DFT results

KBaInAs₂ (Cmc2₁, no. 36)
functional: HSE06 hybrid DFT
net moment: 0.00 μB/atom

FeTiO₃ (iron titanium trioxide) (Cc, no. 9)
functional: r²SCAN+U
theoretical least direct gap: 1.77 eV

K₂GeO₃ (potassium metagermanate) (Cmc2₁, no. 36)
functional: DFT (PBEsol)
energy of formation: -1.81 eV/atom

NaLi₃Zn₂Cl₈ (P1, no. 1)
functional: r2SCAN meta-GGA
electronic permittivity by r2SCAN: 2.52

Li₉Zn₂P₂F₇ (Pm, no. 6)
functional: r2SCAN meta-GGA
net moment: 0.00 μB/atom

LiMgAuIn (F4̄3m, no. 216)
functional: r2SCAN meta-GGA
width of the clear window above the lowest plasmon: 0.00 eV
width of the hyperbolic range of photon energy: 0.00 eV
chroma C*: 28
lightness L*: 61
redness a*: -7
yellowness b*: -27

AgAlTe2 (Pmc21)
functional: r2SCAN meta-GGA
volume: 30.7 Å³/atom
observed: AgAlTe2 (I-42d): volume 29.31 Å³/atom (diffraction)

ThBeAlH (P3m1)
functional: r2SCAN meta-GGA
density: 7.05 g/cm³
cohesive energy: 4.31 eV/atom
states at Fermi level: 0.022 per eV per atom

dolomite-type barium titanium borate (R3̄, no. 148)
functional: r2SCAN meta-GGA
electronic permittivity: 3.85

Y₃H₂S₂ (R3̄m, no. 166)
functional: r2SCAN meta-GGA
phonon-limited resistivity at 300 K: 29.9 μΩ cm

HgNb₂O₆ (C2/m, no. 12)
functional: r²SCAN+D4
net moment: 0.00 μB/atom

CaICl (calcium chloride iodide) (P2₁3, no. 198)
functional: G₀W₀@r²SCAN (with r²SCAN's spin-orbit coupling added)
theoretical least direct gap by G0W0 with spin-orbit coupling: 6.51 eV
theoretical excess of the least direct gap over the band gap by G0W0 with spin-orbit coupling: 0.00 eV

Ag₂ScInF₁₂ (P1̄, no. 2), start: r²SCAN
functional: GW (G₀W₀@r²SCAN)
theoretical band gap: 2.84 eV

CsNa₂As (Fm3̄m, no. 225)
functional: r²SCAN+rVV10
theoretical Kane energy of the transition across the least direct gap: 8.02 eV
theoretical height of the onset of absorption above the band gap: 0.05 eV

ZnBe₂N₂ (I4/mmm, no. 139)
functional: r2SCAN meta-GGA
net moment: 0.00 μB/atom

Pb₄AlSb₃O₁₃ (R3m, no. 160)
functional: DD-r²SCANH with spin-orbit coupling
excess of the least direct gap over the band gap by DD-r2SCANH: 0.75 eV

ThNi₂Si₂ (I4/mmm, no. 139)
functional: DFT (PBEsol)
net moment: 0.00 μB/atom

Ca3SnH2 (Cmcm)
functional: r2SCAN meta-GGA
density: 3.04 g/cm³
energy above competing phases: -30 meV/atom
cohesive energy: 3.11 eV/atom

NaCl-type barium monotelluride, temperature: 300, bands: hse06, carriers: electrons, doping: 19
functional: strained cells' levels (r²SCAN, without spin-orbit coupling)
electrons' deformation potential: 3.6 eV

Li₄PtH₄ (I4/m, no. 87)
functional: r²SCAN+rVV10
net moment: 0.00 μB/atom

FrGeCl₃ (Cmc2₁, no. 36)
functional: r²SCAN+rVV10
net moment: 0.00 μB/atom

RbGe3As3 (Pnma)
functional: HSE06 hybrid DFT
theoretical band gap: 1.19 eV

Hg₂SbBr (Pmma, no. 51)
functional: HSE06 hybrid DFT
theoretical least direct gap: 1.06 eV

Cu₅ZnAl₃ (P6̄2m, no. 189)
functional: DFT (PBEsol)
rise of pressure for each kelvin at fixed volume and 300 K by PBEsol: 6.49 MPa/K